Calculations on CoNiSi$_{4}$ (space group P4/mmm, #123) with GGA-PBE yield an arithmetic mean of the Voigt and Reuss shear moduli of 74.59 GPa, a VRH Young's modulus of 194.6 GPa and an energy relative to the composition-weighted average of NiSi$_{2}$ and CoSi$_{2}$ in their Fm$\bar{3}$m forms of -36.77 meV/atom.
Calculations on the SnSiGe$_{2}$(11$\bar{2}$0) surface (space group P3m1, #156) (4.1 Å film, hydrogen-capped) with GGA-PBEsol yield an electron affinity (EA) of 2.92 eV.
Calculations on Sr$_{La}$ in LaCrGe$_{3}$ (space group P6$_{3}$/mmc, #194) (16.7% Sr) with GGA-PBEsol yield a density of states N(E) averaged over approximately E$_{F}$ ± 0.4 eV of 0.361 states/eV per atom, a spin polarization near E$_{F}$ of -14.27 %, a net spin magnetization integrated over the cell of 8.322 μ_B and a maximum site-projected spin moment of 1.532 μ_B.
With GGA-PBE, we obtain for the Ta$_{2}$NbC$_{3}$(10$\bar{1}$0) surface (space group P$\bar{3}$m1, #164) (5.5 Å film) a work function Φ of 4.28 eV.
Calculations on a nanosheet of InTe (space group P6$_{3}$/mmc, #194) (3 layers) with PBE+D3 yield a cleaving energy of 0.26 J/m2.
Calculations on the marcasite-type RuSb$_{2}$(100) surface (12.0 Å film) with GGA-PBE yield a work function Φ of 4.53 eV.
Calculations on RhGe (space group P6$_{3}$mc, #186) with GGA-PBE yield a density of states N(E) averaged over approximately E$_{F}$ ± 0.4 eV of 0.550 states/eV per atom.
With HSE06@PBE, we obtain for the Bi$_{2}$O$_{2}$Se(101) surface (space group I4/mmm, #139) (3.7 Å film) a calculated band-gap energy of 2.44 eV.
With PET-OMat-S (machine-learned potential), we obtain for Sn$_{3}$GeSe$_{4}$ (space group R3m, #160) a ΔE$_{f}$ of -0.38 eV per atom.
With GGA-PBEsol, we obtain for TiSn3S4Te4 (space group R3m) an average volume per atom of 27.2 A^3/atom.
With r²SCAN+D3(BJ)-ATM, we obtain for antifluorite Rb$_{2}$Se an average volume per atom of 42.5 A^3/atom. When it is measured, the volume is 42.97 Å³/atom (diffraction).
With optB88-vdW, we obtain for HfZr$_{2}$TiN$_{2}$ (space group Amm2, #38) (remark: doubtful: it includes the strain energy of another functional's geometry) a ΔE$_{f}$ of -1.49 eV per atom.
With GGA-PBEsol, we obtain for CaMgSiCO$_{6}$ (space group R3, #146) (remark: doubtful: the cell and its end members may not have kept one structure) an energy relative to the composition-weighted average of CaMgC$_{2}$O$_{6}$ and CaMgSi$_{2}$O$_{6}$ in their R$\bar{3}$ forms of 130.4 meV/atom.
Calculations on the (0001) surface of hcp Sc (space group P63/mmc) (20.6 Å film) with DFT-LDA yield a density of states N(E) averaged over approximately E$_{F}$ ± 0.2 eV of 2.362 states/eV per atom.
Calculations on a neutral N vacancy (site 1 of 3) in Hf2Zr2CN3 (space group Imm2) (32-atom cell) with GGA-PBEsol yield a mean radial displacement of the defect's first coordination shell (positive outward) of 0.064 Å and a maximum host-atom displacement Δr$_{max}$ of 0.085 Å.
Calculations on the TaB(001) surface (space group Cmcm, #63) (7.9 Å film) with GGA-PBEsol yield a surface formation energy of 3.80 J/m2.
With GGA-PBE, we obtain for the GeSiO$_{4}$(010) surface (space group P2$_{1}$/c, #14) (4.4 Å film) a surface formation energy of 0.77 J/m2.
With LAK, we obtain for a nanosheet of Sn$_{2}$Ge$_{2}$Se$_{5}$S$_{3}$ (remark: doubtful) an IP of 6.36 eV.
Calculations on Zn4Te3S (space group P-43m) with r2SCAN meta-GGA yield a calculated band-gap energy of 1.54 eV.
With rev-vdW-DF2, we obtain for In$_{Sn}$ in SnGe$_{7}$ (space group P3m1, #156) (1 in 4) a calculated electronic gap between occupied and empty levels of 0.000 eV.
With PET-OMAD-S (machine-learned potential), we obtain for YScInN3 (space group Imm2) an average volume per atom of 12.7 A^3/atom.
Calculations on Cl$_{Se}$ (site 2 of 2) in Cd$_{3}$S$_{2}$Se (space group P3m1, #156) (25% Cl) with r2SCAN meta-GGA (remark: doubtful) yield a net spin magnetization integrated over the cell of 0.167 μ_B and a maximum site-projected spin moment of 0.042 μ_B.
Calculations on the Au$_{2}$S$_{3}$(010) surface (space group Fdd2, #43) (7.1 Å film) with PBE+D4 yield an electron affinity (EA) of 4.81 eV.
With MEAM (force field), we obtain for the bcc Fe(001) surface (4.2 Å film) a surface formation energy of 2.53 J/m2. In experiments on Fe (Im-3m), the mean surface energy is 1.95 J/m² (in ultra high vacuum or helium).